Within TASK, MnO [Cmc21] is found to have a maximum local spin moment of 4.491 μ_B. Measurements on MnO (Fm-3m) find an ordered moment of 4.58 μB (for Mn).

rhombohedral Ni2Co3 [R-3m, rhombohedral] was studied in DFT (PBEsol), where its elastic stiffness constant C13 equals 122.6 GPa, its elastic stiffness constant C33 equals 463.8 GPa, its elastic stiffness constant C44 equals 104.6 GPa, its maximum local spin moment equals 1.675 μ_B, its Poisson's ratio νH in the Hill approximation equals 0.279 and its longitudinal wave velocity of the polycrystalline aggregate equals 6.528 km s⁻¹.

Within r2SCAN0, monoclinic InGaAlVAs4 [Pm, monoclinic] is found to have a magnetization M of 0.25 μB/atom.

tetragonal LaZr2Ir2 [I4/mmm, tetragonal] (at 1 GPa) was studied in DFT (LDA), where its DOS within ~0.2 eV of EF equals 0.749 states/eV per atom.

Within WC, Al2PSb [R3m] (at 4 GPa) is found to have a computed bandgap energy of 0.30 eV.

infinite-layer SrCuO2 [P4/mmm, tetragonal] was studied in HSEsol (remark: without LO-TO splitting), where its highest Γ-point phonon frequency equals 537 1/cm. Experiment gives SrCuO2 (Cmcm) a highest zone-centre phonon of 580 cm⁻¹ (single crystal, polarized far-infrared reflectivity fit).

tetragonal Al2BAs3 [I-4m2, tetragonal] (at 2 GPa) was studied in PBEsol on HSE06 bands+SOC, where its spherically averaged electron mobility μn (300 K) equals 458.4 cm2/V·s, its electron mobility (⊥ c, 300 K) equals 617.9 cm2/V·s, its c-axis electron mobility at 300 K equals 139.2 cm2/V·s, its p-type carrier mobility at 300 K (orientational average) equals 698.0 cm2/V·s, its hole mobility perpendicular to the c axis at 300 K equals 759.8 cm2/V·s and its mobility of holes in the c direction at 300 K equals 574.5 cm2/V·s.

Li2SiSe3 [Imm2] was studied in DFT (PBEsol), where its hole effective mass (harmonic mean over directions) equals 0.827 mₑ.

Sr2CaBN3 [P4/mmm] was studied in MACE-MPA-0 (machine-learned potential), where its G_VRH equals 28.56 GPa, its Hill-averaged Young's modulus equals 76.03 GPa, its elastic stiffness constant C11 equals 138.9 GPa, its elastic stiffness constant C12 equals 38.52 GPa, its elastic stiffness constant C13 equals 53.37 GPa and its elastic stiffness constant C33 equals 107.9 GPa.

tetragonal Ti2Sn [I4/mmm, tetragonal] (+2.4% shear strain between [001] and [100]) was studied in hybrid DFT (HSE06), where its lowest q = 0 optical phonon frequency ν_opt (minus sign if imaginary) equals 188.9 1/cm.

Within HSEsol, cubic Cu3In [Pm-3m, cubic] is found to have a DOS within ~0.2 eV of EF of 0.219 states/eV per atom and an average vF of 14.46 10⁵ m/s.

Within PBE0, tetragonal ordered AlP0.4As0.6 [I-4m2, tetragonal] is found to have a mean atomic volume of 21.9 A^3/atom.

Zr4Rh4As3P [P-43m] was studied in DFT (LDA), where its mean atomic volume equals 17.7 A^3/atom.

hexagonal BaAuGe [P-6m2, hexagonal] was studied in hybrid DFT (HSE06), where its mean atomic volume equals 28.5 A^3/atom.

Within DFT (PBEsol), tetragonal ordered MgSe0.5Te0.5 [I-42d, tetragonal] (-2.4% biaxial strain in the (001) plane) is found to have a computed direct gap Eg,dir of 2.362 eV.

Within hybrid DFT (HSE06), tetragonal Zr2AgAs4 [P-4m2, tetragonal] is found to have a DOS within ~0.2 eV of EF of 0.152 states/eV per atom, a G_VRH of 54.75 GPa, a Hill-averaged Young's modulus of 138.6 GPa, an elastic stiffness constant C11 of 195.8 GPa, an elastic stiffness constant C12 of 87.15 GPa and an elastic stiffness constant C13 of 57.24 GPa.

Within DFT (PBEsol), monoclinic VMoSi4 [C2/m, monoclinic] is found to have a mean atomic volume of 12.9 A^3/atom.

Within DFT (LDA), In2Sb [P63/mmc] (remark: doubtful: it includes the strain energy of another functional's geometry) is found to have a ΔEf of 0.02 eV/atom.

L21 VRu2Si (at 2.5 GPa) was studied in SevenNet-0 (machine-learned potential) (remark: not the ground state), where its lowest q = 0 optical phonon frequency ν_opt (minus sign if imaginary) equals 67.92 1/cm.

Within r2SCAN+SOC, γ-trigermanium tetranitride is found to have a ΔEf of -0.06 eV/atom. In experiments on Ge3N4 (phase not stated), the formation enthalpy is -15.7 kcal/mol, or -0.0973 eV/atom (298 K).

monoclinic ScSb2Se2S2Br [C2/m, monoclinic] (+2% uniaxial strain along [010]) was studied in HSE06+D3(BJ), where its computed bandgap energy equals 1.75 eV.

cubic copper selenophosphate (Cu3PSe4) [P-43m, cubic] was studied in DFT (LDA), where its Poisson's ratio νH in the Hill approximation equals 0.361, its longitudinal wave velocity of the polycrystalline aggregate equals 4.481 km s⁻¹, its transverse wave speed cT in a polycrystalline solid equals 2.089 km s⁻¹ and its Debye temperature derived from elastic moduli equals 259.6 K.

Within hybrid DFT (HSE06), rhombohedral Ge3Sn6C [R3m, rhombohedral] (at 6 GPa) is found to have a mean atomic volume of 25.1 A^3/atom.

orthorhombic Ti3Pt3PbSi2 [Imm2, orthorhombic] was studied in DFT (r2SCAN) (remark: without LO-TO splitting), where its highest Γ-point phonon frequency equals 349 1/cm.

tetragonal ordered Ga0.5Al0.5N [P4/mmm, tetragonal] (+2% biaxial strain in the (100) plane) was studied in rMS-RPBEl, where its mean atomic volume equals 9.3 A^3/atom.

monoclinic K2InBr5 [C2, monoclinic] was studied in DFT (r2SCAN), where its lowest q = 0 optical phonon frequency ν_opt (minus sign if imaginary) equals 29.13 1/cm, its mean clamped-ion dielectric constant equals 2.606 and its orientationally averaged refractive index in the long-wavelength limit equals 1.614.

rhombohedral Pt3S8 [R-3, rhombohedral] was studied in DFT (r2SCAN), where its ρ_calc equals 6.959 g/cm^3, its ⟨dNN⟩ equals 2.160 Å, its cell parameter a equals 8.439 Å, its cell length c equals 9.770 Å and its mean first-shell distance at the S site equals 2.287 Å.

Within DFT (PBEsol), orthorhombic ordered W0.5Mo0.5Rh [Cmmm, orthorhombic] is found to have a ΔEf of -0.20 eV/atom.

cubic VRe [Pm-3m, cubic] was studied in DFT (r2SCAN), where its ΔEf equals -0.45 eV/atom.

tetragonal V8Rh [I4/mmm, tetragonal] (+2.4% uniaxial strain along [001], other dimensions held) was studied in HSEsol, where its computed bandgap energy equals 0.00 eV.

rhombohedral TiMoS4 [R3m, rhombohedral] (-1.6% uniaxial strain along [1-100]) was studied in DFT (LDA), where its DOS within ~0.2 eV of EF equals 0.280 states/eV per atom, its E_strain equals 2.439 meV atom⁻¹ and its tension-positive uniaxial stress equals -3.027 GPa.

rhombohedral ordered In0.6Ga0.4As [R3m, rhombohedral] was studied in DFT (PBEsol), where its mean atomic volume equals 26.0 A^3/atom.